Compound; Space group; Case; observed; Functional; Remark; Result
cesium lead fluoride; No. 38; -; CsPbF3 (Pm-3m): density = 6 g/cm³; DFT-PBE; -; "a-axis lattice constant 4.933 Å; length of lattice vector b 9.701 Å; c lattice constant 9.702 Å; mass density 5.681 g/cm^3; average nearest-neighbor distance 2.604 Å; average nearest-neighbor distance around F (CN = 2) 2.466 Å"
α-zirconium; No. 194; titanium substitutional, substitution level 1/36; -; DFT-r2SCAN; -; density of states within about 0.4 eV of the Fermi energy 1.050 states/eV per atom
breithauptite (NiSb); P63/mmc; (10-10) surface, 10.3 Å film; -; DFT (LDA); -; calculated band gap 0.00 eV
MgCdTe2; No. 160; -; -; PET-OMAD-S (machine-learned potential); -; E_f -0.60 eV atom⁻¹
VSnH; No. 187; -; -; DFT-PBE; -; mean atomic volume 12.9 Å^3/atom
Ag3IBr2; No. 164; neutral silver interstitial, 24-atom supercell, referenced to the pure elements; -; LAK; doubtful: it includes the strain energy of another functional's geometry; ΔEf 2.39 eV
GeSiO4(1 1 0) slab; No. 20; slab thickness = 10.0 Å; -; DFT-PBEsol; -; electron affinity (EA) 4.48 eV
NiFe; P-6m2; (11-20) surface, 8.6 Å film; -; DFT-PBEsol; -; net spin moment 1.68 μB per atom
PtAuSn3Ge5; P1; -; -; PET-OMat-S (machine-learned potential); -; mean atomic volume 21.5 Å^3/atom
B3 titanium carbide; -; -; TiC (Fm-3m): volume = 10.13 Å³/atom (diffraction); DFT-PBE; -; mean atomic volume 13.3 Å^3/atom
germanium monosulfide; -; substitutional chlorine on the sulfur site in a sheet, substitution level 1/16; -; DFT-PBEsol; doubtful; "net spin magnetic moment per cell 0.496 μ_B; largest on-site spin moment 0.054 μ_B"
zinc-blende gallium bismuthide(1 1 0) slab; -; slab thickness = 9.1 Å; -; PBE+D3(BJ); doubtful: the gap is so narrow that the bands may be crossed or inverted; calculated minimum vertical band gap 0.181 eV
MgZnSSe; P3m1; (11-20) surface, 6.1 Å film; -; DFT-PBE; -; "average nearest-neighbor distance 2.367 Å; z_max − z_min of the slab's atomic positions 4.363 Å; shortest interatomic distance 2.263 Å"
LaB12; Fm-3m; (001) surface, 11.4 Å film; -; PBE+D3; -; density of states within about 0.2 eV of the Fermi energy 0.207 states/eV per atom
In3GaTeSe3; P3m1; As substituting for Se (site 1 of 3), 1 in 12; -; r²SCAN+D3(BJ); doubtful: the moment doesn't fit the electron count, so bands are partly filled on this k-mesh; "net spin magnetic moment per cell 0.780 μ_B; largest on-site spin moment 0.094 μ_B"
In2SeS; No. 186; -; -; DFT (LDA); -; electron band mass 0.08 mₑ